| Crystal | Symmetry | System | Theory | Remark | Result | lab value |
|---|---|---|---|---|---|---|
| Al4TiW(010) surface | Amm2 | 9.6-Å-thick slab | DFT (LDA) | - | work function φ 4.5 eV | - |
| Mg3SSeTe | Imm2 | - | PET-MAD-S 1.6 (machine-learned potential) | - | V/N 27 Å^3/atom | - |
| ScNbSi4 | I4/mmm | Mo substituting for Nb, 1 in 4 | DFT-PBEsol | - | a-axis lattice constant 5.076 angstrom; lattice parameter c 7.895 angstrom; mean distance between the dopant and its 8 nearest neighbours 2.631 angstrom; relative change in volume per atom -0.861 % | - |
| SbScSeTe2 | R3m | sheet, 2 layers | DFT (LDA) | doubtful | electron affinity (EA) 3.5 eV | - |
| C | - | Li substituting for C in a sheet, 1 in 32 | DFT-PBE | doubtful | work function φ 3.4 eV | - |
| O4PdSe | C2/c | - | DFT-PBEsol | - | a-axis lattice constant 7.814 angstrom; b-axis length 6.409 angstrom; lattice parameter c 7.666 angstrom; β (conventional cell) 98.80 degrees | a = 8.171, b = 5.286, c = 8.115 Å (single crystal, single-crystal X-ray diffraction, on the paper's own axes) |
| InO9Sc5 | Cm | - | DFT-PBE | doubtful: it includes the strain energy of another functional's geometry | ΔE_f -3.2 eV/atom | - |
| Mo2S3Se | C2/m | - | PBE+D3(BJ) | - | ΔE_f -0.9 eV/atom | - |
| BiSbSeTe2 | Pm | sheet, 2 layers | r²SCAN+D3(BJ) | doubtful | electron affinity (EA) 4.4 eV | - |
| γ-Ni(111) surface | - | 9.9-Å-thick slab | DFT-PBE | - | near-Fermi-level density of states (DOS, window half-width ≈ 0.2 eV) 1.619 states/eV per atom; spin polarization near the Fermi level -79.65 %; largest local magnetic moment (spin contribution) 0.679 μB | - |
| RbLaS2 | R-3m | Y substituting for La, 1 in 7 | AM05 | doubtful: it includes the strain energy of another functional's geometry | energy of substitution 0.2 eV | - |
| Li | Im-3m | neutral vacancy (V(Li)), relative to the pure elements, supercell of 54 atoms | TPSS | doubtful: it includes the strain energy of another functional's geometry | defect formation enthalpy ΔH_f 0.1 eV | Li (Im-3m): vacancy formation energy 0.48 eV (high end of differing experimental values) |